Simulation summary

compound	space group	system	functional	average volume per atom [A^3/atom]	experiment
SrHfZn6Ge3	P-6	(0001) in-plane biaxial strain of +0.8%	PET-OMat-S (machine-learned potential)	18.6	-
GeSSe	P6_3mc	-	PET-OMat-S+D3(BJ) (machine-learned potential)	21.2	-
MgTl2C2	P-3m1	-	PET-OMat-S (machine-learned potential)	17.3	-
ordered Mo5Ge1.5Si1.5	Fmm2	-0.8% uniaxial strain parallel to [100]	PBE	14.7	-
Bi4S3Te3	C2/m	-	PET-MAD-S 1.6+D3(BJ) (machine-learned potential)	31.2	-
BaPbZr2O6	Amm2	(001) in-plane biaxial strain of +1.2%	PBEsol	14.8	-
Ni4AgZn5	P4/mmm	-	r2SCAN	12.4	-
Hf3S4Se2	P-3m1	-	SevenNet-0+D3(BJ) (machine-learned potential)	22.2	-
Mo3Al	Immm	-	PBE	15.6	-
cubic PbHfO3	Pm-3m	starting from the Pm-3m structure	PBEsol	13.9	PbHfO3 (Pbam): volume 13.97 Å³/atom (diffraction)
InAs	P4/mmm	-	MACE-MPA-0 (machine-learned potential)	24.5	InAs (F-43m): volume 27.79 Å³/atom (diffraction)
Na2OsBr6	Fm-3m	-	MACE-MPA-0 (machine-learned potential)	31.6	-